DFT results

Hf2CN (C2/m, #12), P-3m1 ordering by PBE -> V/N 12.2 Å³/atom
scandium titanium iron germanide Sc2TiFe2Ge3 (Cmcm, #63) by PBE -> V/N 16.1 Å³/atom
yttrium indium nitride YIn5N6 (P-3m1, #164) by LDA -> V/N 12.7 Å³/atom
tungsten vanadium oxide WVO4 (P-6m2, #187) by PBE+D3(BJ) -> V/N 11.0 Å³/atom
WC-type tantalum nitride by PBE -> V/N 10.8 Å³/atom; vs measured: volume = 10.78 Å³/atom (diffraction)
ScAlN2 (P3m1) by PBE+rVV10L -> V/N 12.5 Å³/atom
barium yttrium protactinium oxide Ba2YPaO6 (Fm-3m, #225) by MACE-MPA-0 (machine-learned potential) -> V/N 17.5 Å³/atom
tungsten trioxide (P4/nmm, #129) by PET-OMAD-S (machine-learned potential) -> V/N 13.9 Å³/atom; vs measured: volume = 13.83 Å³/atom (diffraction)
NaAg2 intermetallic (Fd-3m, #227), 2.5 GPa by optB88-vdW -> V/N 20.4 Å³/atom; vs measured: NaAg2 (Fd-3m) at ambient pressure: volume = 20.72 Å³/atom (diffraction)
TaAs (F-43m) by MACE-MPA-0 (machine-learned potential) -> V/N 24.6 Å³/atom
ordered Ge1.5Si1.5N4 (Pm, #6) by PBEsol -> V/N 11.4 Å³/atom
tantalum niobium nitride Ta2NbN3 (P-6, #174) by PBEsol -> V/N 11.2 Å³/atom
PbSrZr2O6 (Amm2) by MACE-MPA-0 (machine-learned potential) -> V/N 15.1 Å³/atom
Ti2VMn2Zn3 intermetallic (Amm2, #38), (001)-plane biaxial strain: +3% by MACE-MPA-0 (machine-learned potential) -> V/N 14.6 Å³/atom
hexagonal-diamond Ge (P63/mmc), started as lonsdaleite by Tersoff (force field) -> V/N 22.6 Å³/atom; vs measured: Ge (Fd-3m): volume = 22.63 Å³/atom (298 K, diffraction)
ordered Sn3P0.5As1.5 (R-3m, #166), 0.5 GPa by r2SCAN -> V/N 29.8 Å³/atom